First-principles data

compound; space group; system; functional; remark; result; observed
Nb2Rh2InSb; I-42d; -; rev-vdW-DF2; -; calculated bandgap 0.23 eV; -
ordered CdS₀.₇₅Te₀.₂₅; Pm, #6; -; r2SCAN meta-GGA; -; minimum optical phonon frequency ω_min at the Γ point (imaginary modes negative) 30.69 cm-1; -
Ta3MoN2; P3m1; +3% biaxial strain in the (0001) plane; rMS-RPBEl; -; "density of states N(E) averaged over approximately E_F ± 0.2 eV 0.494 states/eV per atom; E_strain 22.18 meV/atom; ⟨σ_∥⟩ (tension positive) 9.814 GPa"; -
anti-Ruddlesden-Popper Sr4Sb2O; I4/mmm; -; MACE-MPA-0 (machine-learned potential); -; enthalpy of formation -1.62 eV atom⁻¹; -
In₇N₂P₅; I4̄m2, #119; -; LAK; -; calculated bandgap 0.38 eV; -
InBi (indium bismuthide); P4/nmm, #129; +0.8% isotropic strain within the (110) plane; DFT (PBEsol); doubtful: it relaxed to a cell whose proportions differ from the given one's by over 8%; atomic volume 29.6 Å³/atom; unstrained InBi (P4/nmm): volume 29.88 Å³/atom (diffraction)
CuAl₃; Pm3̄m, #221; -; PET-OMat-S (machine-learned potential); -; atomic volume 15.0 Å³/atom; -
PbB₂ZrO₆; R3̄, #148; -; HSE06 hybrid DFT; -; calculated direct gap E_g,dir 5.589 eV; -
Cr2NiSn3; Cmmm; -; r2SCAN meta-GGA; -; "density of states N(E) averaged over approximately E_F ± 0.2 eV 0.457 states/eV per atom; largest local magnetic moment (spin contribution) 3.218 μB"; -
W₂MoSe₆; P6̄m2, #187; at 0.5 GPa; optB88-vdW; -; directionally averaged hole effective mass (harmonic mean) 0.917 m₀; -
MoAl₁₂; Im3̄, #204; -; DFT (PBEsol); -; atomic volume 16.5 Å³/atom; -
SrHfSb; I4/mmm, #139; -; optB86b-vdW; doubtful: it includes the strain energy of another functional's geometry; enthalpy of formation -0.61 eV atom⁻¹; -